Simulation summary

Q: What does PET-MAD-S 1.6 (machine-learned potential) give for ordered W0.75Mo0.25O3 [Pmm2] (under biaxial strain of -0.8% in the (001) plane) (remark: without LO-TO splitting)?
A: The highest phonon wavenumber at q = 0 (without LO–TO splitting) is 1044 cm⁻¹.

Q: What does MACE-MPA-0+D3(BJ) (machine-learned potential) give for ordered BaSe0.5S0.5 [P4/mmm] (+3.6% (001) biaxial strain, out-of-plane dimension fixed) (remark: without LO-TO splitting)?
A: The highest phonon wavenumber at q = 0 (without LO–TO splitting) is 150 cm⁻¹.

Task: estimate the PBE+D4 result for potassium diiodoargentate [P-3m1] (remark: without LO-TO splitting).
Answer: highest phonon wavenumber at q = 0 (without LO–TO splitting) 137 cm⁻¹

Task: estimate the MACE-MPA-0 (machine-learned potential) result for Mg2HfTiO6 [Pmm2] (remark: without LO-TO splitting).
Answer: highest phonon wavenumber at q = 0 (without LO–TO splitting) 863 cm⁻¹

Task: estimate the GGA-PBEsol result for InScO3 [C2/m] (remark: without LO-TO splitting).
Answer: highest phonon wavenumber at q = 0 (without LO–TO splitting) 649 cm⁻¹

Q: What does GFN1-xTB (tight binding) give for zinc-blende InP [F-43m] (remark: without LO-TO splitting)?
A: The highest phonon wavenumber at q = 0 (without LO–TO splitting) is 332 cm⁻¹.
Measurements on it find a highest zone-centre phonon of 308.2 cm⁻¹ (zincblende, 4.2 K, quoted from earlier work).

Task: estimate the MACE-MPA-0+D3(BJ) (machine-learned potential) result for an ultrathin sheet of Sc2Se2Te (remark: without LO-TO splitting).
Answer: highest phonon wavenumber at q = 0 (without LO–TO splitting) 283 cm⁻¹

Task: estimate the PET-MAD-S 1.6 (machine-learned potential) result for Ga2AlAs2Sb [Imm2] (remark: without LO-TO splitting).
Answer: highest phonon wavenumber at q = 0 (without LO–TO splitting) 355 cm⁻¹

Q: What does r²SCAN give for an ultrathin sheet of ordered AlSe0.5S0.5 (remark: without LO-TO splitting)?
A: The highest phonon wavenumber at q = 0 (without LO–TO splitting) is 496 cm⁻¹.

Task: estimate the LDA result for BiAsSe2Te [R3m] (remark: without LO-TO splitting).
Answer: highest phonon wavenumber at q = 0 (without LO–TO splitting) 200 cm⁻¹

Task: estimate the MACE-MPA-0 (machine-learned potential) result for WTiV2O8 [P2/m] (remark: without LO-TO splitting).
Answer: highest phonon wavenumber at q = 0 (without LO–TO splitting) 677 cm⁻¹

Task: estimate the GGA-PBEsol result for ordered Ga0.75Al0.25As [Pmm2] (under biaxial strain of +1% in the (100) plane) (remark: without LO-TO splitting).
Answer: highest phonon wavenumber at q = 0 (without LO–TO splitting) 357 cm⁻¹